SnGeO4 (Cmmm)
functional: DFT-r2SCAN
heat of formation: -1.8 eV/atom

(010) Sc4As3S surface (Cmmm)
functional: DFT-r2SCAN
Ead (intact NH3, r2SCAN): -0.97 eV

InAgS2 (Pna21), H_i defect
functional: the study of a defect in DD-RSH-CAM (with r2SCAN's lattice and size correction)
DD-RSH-CAM acceptor transition level of the defect relative to the valence band maximum: 2.22 eV
formation energy of interstitial H⁺ with the Fermi level at the valence band maximum (DD-RSH-CAM, H2 gas reference): -0.29 eV

Cd2Zr4N (Fd-3m)
functional: r2SCAN+rVV10
total magnetic moment per atom: 0.0 Bohr magnetons per atom

Sn5Co3Si (C2/m)
functional: DFT-r2SCAN
volume per atom: 20 Å³ per atom

Ru2SeS3 (P21), Rh on Ru's site
functional: a hydrogen-like model (on r2SCAN's band mass)
remark: a hydrogen-like estimate
EC − ED: 0.01 eV
distance of the deepest charge transition level from the closer band edge: 0.01 eV

cubic SrF2 (Fm-3m)
functional: an estimate of Ce³⁺'s light (PBEsol ΔSCF and a learned potential's force constants)
estimated Ce³⁺ Stokes shift: 0.09 eV
estimated bandwidth of each component of the Ce³⁺ emission doublet at 300 K: 123 meV

(301) Pd4CaSb2 surface (P42/mnm)
functional: DFT-r2SCAN
γ_surf: 1.0 J/m^2

ThFe3Al2 (Cmmm), (201) surface
functional: DFT-r2SCAN
γ_surf: 1.7 J/m^2

(103) AgPd2 surface (I4/mmm)
functional: DFT-r2SCAN
electron work function: 5.0 eV

In2MgCu2S5 (Cm)
functional: DFT-HSE06
calculated bandgap: 1.3 eV

pyrochlore Pt2Nd2O7
functional: DFT-HSE06
remark: 4f levels left out
calculated minimum vertical gap between the valence and conduction bands: 3.16 eV

Ti4CrBi2 (I4/mcm), (110) surface, no spin
functional: DFT-r2SCAN
electron work function: 4.9 eV

Mo3GaTe3 (P63/m)
functional: r2SCAN+rVV10
volume per atom: 24 Å³ per atom

ordered Ge0.25Si0.75 (P-4m2)
functional: DFT-r2SCAN
compression modulus: 91 GPa

ZnSnF4 (C2)
functional: rev-vdW-DF2
calculated density: 4.90 g/cm3
formation energy with respect to competing phases: 33 meV/atom

CsAuSiS3 (C2/m), (110) surface, sites: 1
functional: the study of adsorption in the RPA (on RPBE's orbitals and r2SCAN+rVV10's structures)
E_ads^RPA(CO): -0.15 eV

SnHgAg2TeS3 (Cm), Zn_i defect
functional: a hydrogen-like model (on r2SCAN+rVV10's band mass)
remark: a hydrogen-like estimate
EC − ED: 0.01 eV
distance of the deepest charge transition level from the closer band edge: 0.03 eV

MgAlSi (Pnma), (001) surface
functional: the study of adsorption in BEEF-vdW (on RPBE's structures)
BEEF-vdW error estimate for E_ads(H): 0.13 eV
σ(E_ads) of CO from the BEEF-vdW ensemble: 0.12 eV
BEEF-vdW ensemble spread of the difference between the H* and CO* binding energies: 0.07 eV

SnZn2Se4 (I-42m)
functional: DFT-r2SCAN
compression modulus: 37 GPa

Sr2IrO4 (I41/acd), neutral O vacancy, O-rich
functional: DFT-r2SCAN
defect formation energy: 3.2 eV

KMgBi (P4/nmm), (001) surface
functional: DFT-r2SCAN
γ_surf: 0.1 J/m^2

Li2Pt (P6/mmm)
functional: DFT-r2SCAN
calculated density: 8.66 g/cm3
formation energy with respect to competing phases: -53 meV/atom
cohesive energy Ec: 3.50 eV/atom
density of states at the Fermi level: 0.22 per eV per atom

stannite InZn2CuS4
functional: a search for surface states (r2SCAN+rVV10)
remark: may differ on a face or cut of like energy
calculated energy depth to which empty surface states extend into the bandgap: 0.00 eV
calculated extension of filled surface states into the gap from the valence band edge: 0.15 eV
calculated total in-gap energy width of surface states: 0.15 eV